DFT results

We ran HSE06@PBE on BaMgOS (Cmcm) and found that its computed band gap is 3.6 eV.
We ran PBEsol on Ta3Mg (Pm-3n) and found that its volume is 18 Å³/atom.
As measured, unstrained Li2SrTa2O7 (I4/mmm) has a band gap of 3.9 eV (powder, diffuse reflectance). We ran LDA on Li2SrTa2O7 (I4/mmm) (+2.4% biaxial strain parallel to (001)) and found that its computed band gap is 2.0 eV.
When GaNbC2 (P6_3mc) (-1.5% biaxial strain parallel to (11-20)) is calculated with PBE, the computed smallest direct gap is 0.534 eV.
We ran MACE-MPA-0 (machine-learned potential) on Sn2SiGeO8 (Immm) (remark: without LO-TO splitting) and found that its highest zone-center phonon is 777 cm-1.
When Ca2MnFeSi2 (P-4m2) is calculated with SevenNet-0 (machine-learned potential), the lowest optical phonon at the zone centre (negative if imaginary) is 135.5 cm⁻¹.
When CaPdF6 (R-3) is calculated with PBE, the lowest optical phonon at the zone centre (negative if imaginary) is 88.92 cm⁻¹, the mean electronic relative permittivity is 2.606 and the long-wavelength refractive index (mean over directions) is 1.614.
In the lab, HfO2 (phase not stated) shows a smallest direct gap of 5.9 eV. When cubic hafnium dioxide (Fm-3m) is calculated with SCAN, the computed smallest direct gap is 4.271 eV.
When HfFe2 (Fd-3m) is calculated with PBE, the density of states within about 0.2 eV of the Fermi level is 0.793 states/eV per atom, the spin polarisation near the Fermi level is -2.27 % and the largest spin moment on one atom is 1.729 μB.
When Sn2SiGe7C10 (C2) (+2.25% shear deformation between [100] and [001]) is calculated with r2SCAN, the electron effective mass is 0.34 m_e.
We ran rev-vdW-DF2 on strontium hafnate (Pm-3m) (at 20 GPa) and found that its hole mass (harmonic mean over directions) is 1.108 m_e.
When In2Sc5N7 (I-4m2) is calculated with PBEsol, the formation energy is -1.2 eV/atom.
When Sn2SbVO6 (Amm2) is calculated with PET-OMat-S (machine-learned potential), the lowest optical phonon at the zone centre (negative if imaginary) is -118.1 cm⁻¹.
When Sc2TaNbN4 (P3m1) (+2.4% biaxial strain parallel to (11-20)) is calculated with PBE, the strain normal to the (11-20) plane is -1.289 %.
When Hf3NbO8 (P-4m2) (+1% biaxial strain in the (001) plane) is calculated with PET-OMat-S (machine-learned potential), the energy relative to the unstrained cell is 3.749 meV/atom and the mean in-plane stress, positive in tension is 5.307 GPa.
We ran PBE+D3(BJ) on AuInSSe (P3m1) (remark: doubtful: the k-mesh, or the interpolation on it, may be too coarse) and found that its density of states within about 0.2 eV of the Fermi level is 0.229 states/eV per atom.
We ran revTPSS on MoCrSb4 (P2/m) and found that its magnetic moment is 0.0 μB/atom.
We ran optB86b-vdW on Co2Ag2AlAs (P3m1) (+4.5% [0001] uniaxial strain, lateral dimensions fixed) and found that its density of states within about 0.2 eV of the Fermi level is 0.697 states/eV per atom, its energy relative to the unstrained cell is 8.686 meV/atom and its uniaxial stress, positive in tension is 3.986 GPa.
As measured, unstrained HfSiSe (P4/nmm) has a volume of 18.27 Å³/atom (diffraction). We ran PBEsol on hafnium silicon selenide (P4/nmm) (+1% biaxial strain parallel to (001)) and found that its volume is 18 Å³/atom.
When RhAl7 (Pmmm) is calculated with MACE-MPA-0 (machine-learned potential), the shear modulus (Hill average) is 33.80 GPa and the Young's modulus (Hill average) is 91.24 GPa.
We ran LDA on a two-dimensional crystal of Ga3SbSe6 (remark: doubtful) and found that its work function is 4.4 eV.
We ran MACE-MPA-0 (machine-learned potential) on Ag10Cu2Sn3Sb (Pm) and found that its volume is 19 Å³/atom.
When SnCuPF (P4/mmm) is calculated with PBE, the volume is 18 Å³/atom.
When rhombohedral LaAlO3 (R-3c) (+2.4% uniaxial strain along [1-100], other dimensions held) is calculated with LDA, the energy relative to the unstrained cell is 6.483 meV/atom and the uniaxial stress, positive in tension is 8.606 GPa.
When HfSiC2 (P3m1) (-0.5% biaxial strain parallel to (11-20)) is calculated with PBE, the energy relative to the unstrained cell is 0.712 meV/atom and the mean in-plane stress, positive in tension is -1.714 GPa.
We ran PBEsol on Mg2CdAsP (Pmm2) (-3.6% [010] uniaxial strain, lateral dimensions fixed) and found that its mean distance to the nearest neighbour is 2.624 Å, its shortest distance from As to its first shell of neighbours is 2.660 Å and its longest distance from As to its first shell of neighbours is 2.736 Å.
We ran MACE-MPA-0+D3(BJ) (machine-learned potential) on lithium formate monohydrate (LiCH3O3) (-1% biaxial strain parallel to (001)) and found that its lowest optical phonon at the zone centre (negative if imaginary) is 42.75 cm⁻¹.
When Ga2CS (R3m) (ε_[0001] = -2%, uniaxial) is calculated with r²SCAN+D3(BJ), the energy relative to the unstrained cell is 3.564 meV/atom and the uniaxial stress, positive in tension is -3.573 GPa.
When AgCuPdSn (R3m) (at 12 GPa) is calculated with PBEsol, the volume is 15 Å³/atom.
When B2 MgAu (Pm-3m) is calculated with LDA, the density of states within about 0.2 eV of the Fermi level is 0.272 states/eV per atom and the mean Fermi velocity is 13.07 10⁵ m/s.
Experimentally, unstrained IrGe (Pnma) has a band gap of 0 eV (a metal, no gap). We ran r2SCAN on IrGe (Pnma) (+0.5% biaxial strain parallel to (001)) and found that its computed band gap is 0.0 eV.
When CdZnSn2O6 (R3) is calculated with PBE, the lowest optical phonon at the zone centre (negative if imaginary) is 99.00 cm⁻¹.